First-principles data

compound & symmetry & method & volume [Å³ per atom] & observed \\
\hline
RhPt7 intermetallic & Fm-3m & r2SCAN & 15.1 & - \\
Ba2PtTiO6 (barium platinum titanium oxide) & Fm-3m & r2SCAN & 12.9 & - \\
KTlAl2I8 (potassium thallium aluminum iodide) & R-3 & r2SCAN+rVV10 & 42.6 & - \\
C14H22Cl4N4 & P-1 & r2SCAN+rVV10 & 10.0 & volume 10.45 Å³/atom (295 K, diffraction) \\
LaCuTeS & R-3m & r2SCAN+rVV10 & 25.6 & LaCuTeS (P21/c): volume 23.46 Å³/atom (153 K, diffraction) \\
Sr2Ni(SeO3)2Cl2 & P2_1/c & r2SCAN+U & 16.2 & - \\
K3Na3CuBr8 (potassium sodium copper bromide) & C2/m & r2SCAN+rVV10 & 30.6 & - \\
Rb2Np3O8(TeO3)2 & P-1 & r2SCAN & 17.9 & - \\
Rb3Pm2ErS6 (rubidium promethium erbium sulfide) & C2/m & r2SCAN+rVV10 & 27.8 & - \\
Ni5Sn intermetallic & C2/m & r2SCAN & 11.9 & - \\
Na4La3BiS8 (sodium lanthanum bismuth sulfide) & R-3m & r2SCAN+rVV10 & 24.7 & - \\
La3Nb2P2N4 & I4/mmm & r2SCAN & 17.4 & - \\